Simulation summary

W2Mo2STe7, nanosheet, in-plane ε_xx = ε_yy = +1.5% by DFT-LDA -> electronic DOS in a window of about ±0.2 eV centered on the Fermi energy 0.311 states/eV per atom
GaBSb2 (R3m) by DFT (PBE) -> atomic volume 23.9 Å³ per atom
TaSnSe4 (P2/m), +4.5% uniaxial strain along [001] by DFT-LDA -> DOS(E_F) 0.525 states/eV per atom, uniaxial normal stress (compression negative) 3.887 GPa
HfZr3O8 (Amm2) by DFT (r2SCAN) (remark: doubtful: it includes the strain energy of another functional's geometry) -> formation energy per atom -3.80 eV atom⁻¹
KLiNb2O6 (C2), +2.4% biaxial strain in the (001) plane, other dimensions held by rSCAN (remark: doubtful) -> hole effective mass (harmonic mean over directions) 1.977 m_0
Ga2PAs (R3m), on the lattice of In2PAs by DFT (PBE) -> compression modulus 17 GPa
RbCuTe (P4/nmm) by r²SCAN+D3(BJ) -> computed lowest direct bandgap 0.826 eV
BiTaO4 (Cmmm), input structure: Cmmm, No. 65 by PBEsol0 -> computed E_g 3.50 eV [experiment: BiTaO4 (phase not stated): band gap 2.7 eV]
Pb2TiSnO6 (R3m) by MACE-MPA-0 (machine-learned potential) (remark: without LO-TO splitting) -> ω_max(Γ) 720 cm-1
cubic CsPbBr3 (Pm-3m), +2% biaxial strain in the (111) plane, other dimensions held by SCAN (remark: doubtful) -> strain-induced change in total energy 4.012 meV per atom
MgNiFe4O8 (R3m), pressurized to 6 GPa by SCAN -> computed E_g 0.00 eV [experiment: MgNiFe4O8 (alloy, Fd-3m): band gap 1.92 eV (nanostructure, UV-visible spectroscopy)]
WSeO6 (P4/mmm), at 3 GPa by PET-OMat-S (machine-learned potential) -> atomic volume 12.8 Å³ per atom
TlAlO2 (Fd-3m) by DFT (PBE) -> density 6.624 g/cm³, average nearest-neighbor distance 2.150 Å, lattice parameter along the a axis 8.083 Å, ⟨d⟩ from the Tl site to its 20 NNs 3.411 Å
CaF2 (Fm-3m) by DFT (PBEsol) -> computed E_g 6.93 eV [experiment: band gap 11.6 eV (band edge from absorption shoulder above the 11.2 eV exciton peak, VUV optical spectroscopy)]
SnSSe (P3m1), +1.2% uniaxial strain along [1-100] by PBE0@PBE -> computed lowest direct bandgap 2.304 eV
InSbSTe2, nanosheet by DFT (PBE) -> lowest zone-centre optic mode frequency (negative when imaginary) -28.47 cm-1
HfWTi2O8 (Pmm2) by DFT (r2SCAN) -> electronic DOS in a window of about ±0.4 eV centered on the Fermi energy 0.135 states/eV per atom
MgZnSeTe (R3m) by DFT-LDA (remark: doubtful: it includes the strain energy of another functional's geometry) -> formation energy per atom -0.61 eV atom⁻¹
HfSnO4 (Cmmm), pressurized to 8 GPa by DFT (PBEsol) -> relative enthalpy ΔH vs. the I41/a polymorph 11.58 meV per atom
Eu2NiGa10 (I4/mmm) by PBE+U -> formation energy per atom -0.40 eV atom⁻¹
TlNaSn2I6 (P4/mmm) by PET-MAD-S 1.6 (machine-learned potential) -> formation energy per atom -0.74 eV atom⁻¹
Fe3CoNi2 (P3m1) by EAM (force field) -> compression modulus 138 GPa
WS3 (P4/nmm) by DFT (PBE) (remark: doubtful) -> lattice parameter c 6.518 Å
Zr4CAs4 (I4/mmm) by DFT (PBEsol) -> lattice parameter along the a axis 4.634 Å, lattice parameter c 21.52 Å, density 4.863 g/cm³, average nearest-neighbor distance 2.501 Å, minimum first-shell distance around As 2.587 Å, distance from arsenic to the furthest atom in its first coordination sphere 2.828 Å
In2GaAs3 (I-4m2) by DFT-LDA -> lowest zone-centre optic mode frequency (negative when imaginary) 49.46 cm-1
orthorhombic BaTiO3 by r²SCANh -> computed E_g 3.37 eV [experiment: BaTiO3 (P4mm): band gap 3.2 eV]
Fe9PtNi2 (P4/mmm) by MACE-MPA-0 (machine-learned potential) -> lowest zone-centre optic mode frequency (negative when imaginary) 101.1 cm-1
CaRhO2S (P4/mmm) by SCAN -> electronic DOS in a window of about ±0.2 eV centered on the Fermi energy 1.001 states/eV per atom
Y2InGa3N6 (P31m) by PET-OMat-S (machine-learned potential) -> formation energy per atom -0.64 eV atom⁻¹
CdHgCl4, sheet by DFT-LDA -> electron affinity 4.95 eV
CaCdZn2O4 (Amm2), -1.5% biaxial strain in the (010) plane by DFT (PBEsol) -> atomic volume 14.5 Å³ per atom
NbTi2VSi4 (Pmm2) by DFT-LDA (remark: doubtful: the k-mesh, or the interpolation on it, may be too coarse) -> electronic DOS in a window of about ±0.2 eV centered on the Fermi energy 0.616 states/eV per atom